NaAlSiO4 [I-4, no. 82] was studied in r²SCAN, where its average volume per atom equals 13 A^3/atom. In the lab, NaAlSiO4 (P32) shows a volume of 13.44 Å³/atom (300 K, diffraction). Within r2SCAN+U, 2H-copper(I) aluminate [P63/mmc, no. 194] is found to have a theoretical electronic band gap of 2.6 eV. Sr32Mg15SiP32 [Cm, no. 8] was studied in LAK, where its average volume per atom equals 27 A^3/atom. MoSiO5 [P4/n, no. 85] was studied in r2SCAN+U+rVV10, where its bulk modulus B equals 51 GPa. Within HSE06, NaLiZnSiTe4 [I-4] is found to have a theoretical smallest valence-to-conduction band separation at the same k-point of 2.88 eV, a theoretical band gap with SOC of 2.24 eV, a density of 4.22 g/cm³ and a ΔE vs. competing phases of 12 meV per atom. Within r²SCAN, Ti7Tl2B12 [P-6m2, no. 187] is found to have an average volume per atom of 10 A^3/atom. CuTh2Nb3O12 [C2/c, no. 15] was studied in the study of doping limits (r2SCAN, against HSE06's band edges), where its upper limit of the Fermi level under n-type doping, measured down from the CBM equals 2.18 eV. KLa3NiPtTe3 [P-3m1] was studied in r2SCAN+D4, where its magnetization M equals 0.0 μB per atom. Ba3Pu2O7 [Cmc21] was studied in r2SCAN+rVV10, where its magnetization M equals 0.0 μB per atom. Within r²SCAN, La2Zr4Al3C3 (100) [C2/m, no. 12] is found to have a surface energy σ of 1.6 J/m^2. Ti3Mo2B4C4 [R-3m, no. 166] was studied in PBEsol, where its magnetization M equals 0.0 μB per atom. Ag2Ru2O7 [Fd-3m] was studied in r²SCAN, where its average volume per atom equals 12 A^3/atom. (AsH3)(H2S)3(As4S4)4 [P1, no. 1] was studied in DD-RSH-CAM with spin-orbit coupling, where its theoretical electronic band gap equals 3.1 eV. Ni11Ge3Se2 [I4/mmm, no. 139] was studied in r2SCAN+rVV10, where its density equals 8.38 g/cm³, its cohesive energy equals 4.74 eV/atom and its DOS(E_F) equals 0.583 per eV per atom. Within r2SCAN+rVV10, ordered W0.5Mo0.5Se2 [Ama2, no. 40] is found to have a theoretical electronic band gap of 1.2 eV. Experimentally, W0.5Mo0.5Se2 (monolayer, P63/mmc) has an optical gap of 1.63 eV (monolayer, 12 K, photoluminescence). Mg3N6Te2 [R-3, no. 148] was studied in r2SCAN+rVV10, where its shear elastic modulus equals 67 GPa and its modulus of elasticity equals 171 GPa.